Simulation summary

We ran SevenNet-0 (machine-learned potential) on monoclinic ZrMoWO$_8$ (zirconium molybdenum tungsten oxide) (space group Cm) (ε_[010] = -0.75%, uniaxial) and found that its strain energy per atom is 0.213 meV per atom and its stress along the uniaxial loading direction (positive for tension) is -0.489 GPa.
We ran PBEsol on hexagonal K$_2$NaP (potassium sodium phosphide) (space group P6$_3$/mmc) and found that its Debye temperature Θ$_D$ from the average sound velocity is 271.5 K.
When orthorhombic ordered In$_{0.4}$Ga$_{0.6}$P (space group Imm2) (under biaxial strain of -0.8% in the (100) plane) is calculated with PBEsol, the V/N is 21.9 Å³ per atom.
When monoclinic Ba$_2$CCl$_2$N$_2$ (space group C2/m) is calculated with r2SCAN, the compression modulus is 39 GPa.
We ran PET-OMat-S (machine-learned potential) on tetragonal intermetallic IrCo$_4$ (space group I4/m) and found that its lowest q = 0 optical phonon frequency ν$_{opt}$ (minus sign if imaginary) is 148.8 cm-1.
We ran HSE06 on orthorhombic ordered Sn$_{0.5}$Si$_{0.5}$O$_2$ (space group Cmmm) and found that its calculated band gap is 4.25 eV.
When tetragonal Cs$_2$F$_2$I$_4$Sn (space group I4/mmm) is calculated with r2SCAN (remark: doubtful), the direction-averaged hole mass m$_h$ (harmonic mean) is 0.843 mₑ.
When Si6H18F2N2Pd (space group C2/m) is calculated with HSE06 (remark: doubtful: the step to a band edge, which was taken from another method's bands, may not hold here), the calculated band gap is 4.21 eV.
When monoclinic ordered Sn$_{0.375}$Ge$_{0.625}$Se (space group Cm) (Cm-type order, 25% pairs of dissimilar atoms) is calculated with r2SCAN (remark: doubtful: it includes the strain energy of another functional's geometry), the ΔE relative to the Cm ordered structure (75% unlike pairs) is 3.632 meV per atom.
When monoclinic HfSn$_3$O$_8$ (hafnium tin oxide) (space group P2) (at 12 gigapascals) is calculated with HSE06@PBE, the calculated smallest direct gap is 4.673 eV.
When Ni2AuSn4 (space group R-3m) (at 4 GPa) is calculated with N12, the N(E) within ~0.2 eV of E$_F$ is 0.360 states/eV per atom.
We ran r2SCAN on trigonal Cu$_2$HfP$_2$ (copper hafnium phosphide) (space group P-3m1) (under biaxial strain of -1% in the (0001) plane) (remark: without LO-TO splitting) and found that its highest phonon wavenumber at q = 0 (without LO–TO splitting) is 363 cm-1.
When monoclinic Ge$_2$InLuO$_7$ (space group C2/m) is calculated with r2SCAN, the electron band mass is 0.35 mₑ.
When α-quartz O$_2$Si is calculated with optB86b-vdW (remark: doubtful: it includes the strain energy of another functional's geometry), the formation enthalpy is -2.94 eV per atom. Measurements on O2Si (P3221) find a formation enthalpy of -910.6 kJ/mol (298.15 K, CODATA key value).
When tetragonal YSc$_2$GaC (yttrium scandium gallium carbide) (space group P4/mmm) (using the YSc$_2$AlC cell parameters) is calculated with HSE06, the C$_{33}$ is 217.4 GPa, the C$_{44}$ is 72.97 GPa, the Poisson's ratio (Voigt–Reuss–Hill average) is 0.154, the isotropic aggregate V$_P$ is 6.830 km s⁻¹, the transverse acoustic velocity v$_T$ in polycrystalline form is 4.368 km s⁻¹ and the Debye temperature Θ$_D$ from the average sound velocity is 527.5 K.
When tetragonal Ni$_9$Al$_2$Si (nickel aluminum silicide) (space group P4/mmm) (at 3 gigapascals) is calculated with TM, the calculated band gap is 0.00 eV.